Calculations on Al₂Fe₃Sn (P3̄m1, No. 164) with LDA (VWN) yield a density of electronic states g(E) within roughly 0.2 eV on either side of the Fermi level of 1.056 states/eV per atom, a spin polarisation near the Fermi level of -45.84 % and a highest spin moment of any atom of 0.403 μB.
Calculations on stannite Cu₂HgS₄Sn with HISS yield a computed Eg of 1.37 eV. As measured, it has a band gap of 0.83 eV (powder, UV/Vis/NIR diffuse reflectance).
With DFT (LDA), we obtain for ClPSr₂ (R3̄m, No. 166) a computed direct band gap of 1.242 eV.
Calculations on Ba₂Br₆KTl (R3, No. 146) with DFT-PBEsol yield a static relative permittivity of 7.2.
With DFT-PBEsol, we obtain for W2MoGeC4 (P3m1) (+1% biaxial strain in the (11-20) plane, other dimensions held) (remark: without LO-TO splitting) a highest-frequency Γ mode without LO–TO splitting of 711 cm-1.
Calculations on MgOSc₃ (Pm3̄m, No. 221) with hybrid DFT (HSE06) yield a B0 of 91 GPa.
With DSH, we obtain for Na2YBiTe4 (P2/m) a computed Eg of 2.05 eV.
Calculations on Ir₂TiZn (P4/mmm, No. 123) with DFT-PBEsol yield a B0 of 250 GPa.
With hybrid DFT (HSE06), we obtain for BeS₃Te₂Zn₄ (R3m, No. 160) (biaxial ε∥ = +1%, (101̄0) plane) a lowest ω_opt(Γ) (< 0 if imaginary) of 35.85 cm-1.
Calculations on B₂O₃S₃SrZr (P1, No. 1) with DFT-PBEsol yield a B0 of 62 GPa.
Calculations on AgF₆KSi (P312, No. 149) with DFT-PBEsol (remark: doubtful) yield a reciprocal of the direction-averaged inverse hole effective mass of 7.924 m0.
With MS-PBEl, we obtain for NbSi₂Zr (P2₁/m, No. 11) a formation energy from the elements of -0.69 eV per atom.